Calculated properties

| formula | space group | case | functional | remark | result | lab value |
|---|---|---|---|---|---|---|
| MoTiN₂ | P6̄ | +4.5% biaxial strain in the (0001) plane, other dimensions held | optB88-vdW | - | density of states within about 0.4 eV of the Fermi energy 0.221 states/eV per atom | - |
| AlGa₃N₂As₂ | Cm | - | DFT-PBE | - | average volume per atom 17.5 Å3/atom | - |
| Ru | Fm-3m | - | GFN1-xTB (tight binding) | - | Hill shear modulus 149.2 GPa; VRH Young's modulus 363.2 GPa; stiffness matrix element C11 343.0 GPa; stiffness matrix element C12 149.2 GPa; stiffness matrix element C44 199.4 GPa; Poisson's ratio (Voigt–Reuss–Hill average) 0.217 | Ru (P63/mmc): Young's modulus 411.88 GPa; Ru (hcp, P63/mmc): shear modulus 173 GPa, Poisson's ratio 0.25 (298 K, annealed) |
| Hg5S3Se2 | R3m | - | MACE-MPA-0 (machine-learned potential) | without LO-TO splitting | highest Γ-point phonon frequency 248 cm^-1 | - |
| SnGeHf2O6 | - | sheet, +1.5% biaxial strain in its plane | DFT (r2SCAN) | doubtful | ionisation energy 6.17 eV | - |
| Al₂GaB₂As₅ | Imm2 | -1% uniaxial strain along [100] | DFT (r2SCAN) | - | average volume per atom 18.8 Å3/atom | - |
| hcp Cu | P63/mmc | -1% biaxial strain in the (0001) plane | PET-OMAD-S (machine-learned potential) | - | average volume per atom 11.2 Å3/atom | unstrained Cu (Fm-3m): volume 11.60 Å³/atom (diffraction) |
| cubic perovskite CaCsBr₃ | - | - | HSE06@PBE | - | calculated bandgap 5.68 eV | - |